DFT results

Task: estimate the r2SCAN+U, at 300 K with vibrations result for rhombohedral MgMnF6 [R-3, No. 148].
Answer: finite-temperature volume V at 300 K (r²SCAN+U, vibrations included) 12.05 Å^3/atom

Q: What does r2SCAN+U, at 300 K with vibrations give for ScCrTeO6 [P-31c]?
A: The finite-temperature volume V at 300 K (r²SCAN+U, vibrations included) is 11.30 Å^3/atom.

Q: What does r2SCAN+U, at 300 K with vibrations give for Mn2SiO4 [Pnma]?
A: The finite-temperature volume V at 300 K (r²SCAN+U, vibrations included) is 11.77 Å^3/atom.
Measurements on it find a volume of 11.61 Å³/atom (diffraction).